We ran rVV10 on C3H6N8 (space group P-1) (P = 1 GPa) and found that its mean atomic volume is 8 Å³ per atom. Experimentally, C3H6N8 (P-1) at ambient pressure has a volume of 8.57 Å³/atom (150 K, diffraction).
We ran PBEsol on Sn4Ge5Si5 (space group R3m) and found that its mean atomic volume is 25 Å³ per atom.